chlorargyrite (AgCl), on the r2SCAN structure by DD-r2SCANH with spin-orbit coupling → calculated band gap 3.22 eV; vs expt.: band gap 3.2 eV (indirect)
CrB-type ScSi by HSE06 → volume 18.0 Å³/atom
Cr2O3 [R-3c, #167] by PBEsol, Reuss's bound at 300 K, on the crystal relaxed again in that → bulk modulus 213 GPa; vs expt.: bulk modulus 224 GPa (corundum)
1T-PtS2 [P-3m1] by revPBE (remark: it relaxed far from the starting structure) → lattice constant a 3.594 Å, lattice constant c 8.190 Å; vs expt.: a = 3.55 Å (CdI2 type)
Bi2Hg3S2Cl8 [C2/m, #12] by r2SCAN+rVV10, corrected for spin-orbit coupling → energy of formation -0.88 eV/atom
beta-SrCN2 by HSE06 → lattice constant a 3.983 Å, lattice constant c 15.060 Å; vs expt.: a = 3.973, c = 15.028 Å (293 K, diffraction)
BaCoF4 [Cmc21, #36] by PBEsol → volume 14.6 Å³/atom; vs expt.: volume 15.02 Å³/atom (diffraction)
Cs2ZnGe3Se8 [P212121] by optB88-vdW → volume 30.5 Å³/atom; vs expt.: volume 30.14 Å³/atom (293 K, diffraction)